Simulation summary

1. rhombohedral Sc2Ru3Pt in No. 166: SevenNet-0 (machine-learned potential) stiffness matrix element C44 32.26 GPa, Poisson's ratio from the Hill-averaged bulk and shear moduli 0.418, polycrystalline P-wave velocity 4.862 km s⁻¹, transverse elastic wave velocity in the polycrystal 1.823 km s⁻¹, Debye temperature (elastic) 240.2 K
2. monoclinic Ag2CaSiSSe3 in No. 8: DFT (r2SCAN) density ρ 4.506 g/cc, mean distance to the closest neighbouring atom 2.361 Å, lattice parameter a 8.962 Å, cell length b 8.715 Å, c-axis length 6.832 Å, conventional unit-cell parameter β 130.2 deg
3. Ti2PtNiGe2 in R3m, +2% uniaxial strain along [0001], other dimensions held: DFT (r2SCAN) (remark: doubtful) average high-frequency dielectric constant 19.55, long-wavelength refractive index n∞ averaged over polarisation directions 4.422
4. tetragonal ZrNbSb in No. 139, under biaxial strain of +2% in the (100) plane: DFT (PBEsol) average DOS within approximately ±0.2 eV of the Fermi level 0.614 states/eV per atom, strain energy 6.750 meV atom⁻¹, mean in-plane stress (negative in compression) 2.458 GPa
5. hexagonal Mg2CaBN3 in No. 194, under biaxial strain of -1.5% in the (0001) plane: HSE12 volume 14 Å³/atom
6. triclinic GaPOSe2S in No. 1: DFT (PBEsol) volume 22 Å³/atom
7. orthorhombic In2O3 (indium(III) oxide) in No. 60: hybrid DFT (HSE06) theoretical direct band gap 2.530 eV [measured: In2O3 (cubic bixbyite, Ia-3): band gap 2.9 eV]
8. rhombohedral K2InBiCl6 in No. 146: DD-RSH-CAM theoretical VBM–CBM gap 4.1 eV
9. cubic Cs2KMoBr6 in No. 225: hybrid DFT (HSE06) volume 38 Å³/atom
10. rhombohedral In4BP2Sb3 in No. 160: PET-OMAD-S (machine-learned potential) lowest zone-center optical phonon frequency (negative if imaginary) 22.14 cm^-1
11. monoclinic Sc6NiRu2Ir3 in No. 12, +3% axial strain along [010] at fixed cross-section: DFT (r2SCAN) average DOS within approximately ±0.4 eV of the Fermi level 0.346 states/eV per atom, strain energy 11.95 meV atom⁻¹, σ (uniaxial, tension positive) 7.559 GPa
12. InFeF6 in P-1, -0.5% uniaxial strain along [11-20]: DFT (r2SCAN) volume 14 Å³/atom
13. tetragonal CsKRb2Mg4Bi4 in No. 107: DFT (PBEsol) harmonic mean of the directional hole effective masses 0.408 m_0, GH 11.78 GPa, VRH-averaged elastic modulus E 29.29 GPa, stiffness matrix element C11 44.43 GPa, stiffness matrix element C12 8.26 GPa
14. MgSnSSe in C2/m: PET-OMAD-S+D3(BJ) (machine-learned potential) highest Gamma-point phonon wavenumber of the calculated cell 266.0 cm^-1
15. orthorhombic TaNbV2O10 in No. 38: N12 (remark: doubtful: it includes the strain energy of another functional's geometry) formation energy -2.4 eV atom⁻¹
16. tetragonal ordered Zr0.5Ti0.5O2 in No. 119: MS-PBEl volume 13 Å³/atom
17. trigonal La2AgIn3 in No. 156: HISS theoretical VBM–CBM gap 0.0 eV
18. CoNiP in P4/nmm: hybrid DFT (HSE06) bulk modulus B 223 GPa
19. tetragonal ZnIn2SnP4 in No. 121: r2SCAN+rVV10 harmonic mean of the directional hole effective masses 0.184 m_0
20. orthorhombic CoO (cobalt(II) oxide) in No. 36: HSEsol (remark: doubtful: it relaxed to a cell whose proportions differ from the given one's by over 8%) net spin moment 0.0 μ_B/atom
21. CaNiGeH in P4/nmm: DFT (r2SCAN) lattice parameter a 3.960 Å, c-axis length 7.804 Å, density ρ 4.678 g/cc, mean distance to the closest neighbouring atom 2.314 Å [measured: a = 3.999, c = 7.76 Å (powder diffraction)]
22. NiSnF6 in R-3: vdW-DF-C09 (remark: doubtful: it relaxed to a cell whose proportions differ from the given one's by over 8%) net spin moment 0.2 μ_B/atom
23. trigonal CaLaPd2As2 in No. 164, uniaxially strained by +3.6% along [11-20]: hybrid DFT (HSE06) volume 22 Å³/atom
24. rhombohedral SnSb2Te4 in No. 166: DFT (LDA) lowest zone-center optical phonon frequency (negative if imaginary) 39.69 cm^-1